{"compound": "Cs2NiH5", "space_group": "P4/mmm, no. 123", "method": "PBEsol", "enthalpy of formation [eV/atom]": -0.19}
{"compound": "Co2Ni2GeSi", "space_group": "P4mm, no. 99", "method": "PBEsol", "magnetic moment [μB per atom]": 0.13}
{"compound": "GdAgOS", "space_group": "P4/nmm, no. 129", "method": "r2SCAN", "magnetic moment [μB per atom]": 1.75}
{"compound": "SbAs3Se6", "space_group": "P21/m, no. 11", "method": "r²SCAN+D3(BJ)", "harmonic mean of the directional hole effective masses [m0]": 0.503}
{"compound": "Hf3Sn5C4S2O2", "space_group": "Pm, no. 6", "method": "MACE-MPA-0 (machine-learned potential)", "remark": "doubtful: it relaxed to a cell whose proportions differ from the given one's by over 8%", "average volume per atom [Å³/atom]": 17.5}
{"compound": "InAl3N2As2", "space_group": "Cmm2, no. 35", "method": "OFR2", "remark": "doubtful: it relaxed to a cell whose proportions differ from the given one's by over 8%", "average volume per atom [Å³/atom]": 16.8}
{"compound": "In3GaN2As2", "space_group": "Pmm2, no. 25", "method": "PBEsol", "enthalpy of formation [eV/atom]": 0.04}
{"compound": "NiIn2SnO6", "space_group": "R3, no. 146", "method": "MS1", "largest on-site spin moment [μB]": 1.705}
{"compound": "Sb3AlN2As2", "space_group": "P3m1, no. 156", "method": "r2SCAN", "remark": "doubtful: the gap is so narrow that the bands may be inverted", "effective mass of electrons [m0]": 0.55}
{"compound": "lithium orthovanadate (Li3VO4)", "space_group": "C2/m, no. 12", "system": "in the Li3NbO4 lattice", "method": "MACE-MPA-0+D3(BJ) (machine-learned potential)", "bulk modulus B [GPa]": 68}
{"compound": "CsNaMg2P2", "space_group": "P4mm, no. 99", "method": "vdW-DF2", "enthalpy of formation [eV/atom]": -0.76}
{"compound": "pyrite lithium superoxide", "system": "5 GPa", "method": "r2SCAN", "average volume per atom [Å³/atom]": 8.4, "experiment": "LiO2 (Fm-3m) at ambient pressure: volume = 8.59 Å³/atom (diffraction)"}